Computed values

At the r2SCAN meta-GGA level, zirconium silicon sulfide in P4/nmm shows a r2SCAN plasma frequency of 2.52 eV, a r2SCAN resistivity of a square wire of width 8 nm at 300 K of 60.2 μΩ cm, a r2SCAN electron-phonon resistivity at 77 K in the Ziman approximation of 1.42 μΩ cm, a temperature coefficient of resistivity (TCR) due to electron-phonon scattering at 300 K, calculated with r2SCAN of 0.42 % per K, a Drude relaxation time at 300 K (r2SCAN) of 39.8 fs and a resistivity anisotropy ρ_max/ρ_min (r2SCAN) of 7.42. As measured, it has a plasma energy of 3.17 eV (in the basal plane, 295 K, polarised reflectivity).

According to HSE06+D3, Ba3O2(CN2) in P-3m1 has a computed minimum vertical gap between the valence and conduction bands of 3.72 eV, a calculated density of 5.07 g/cm3 and an energy relative to competing phases of 37 meV per atom.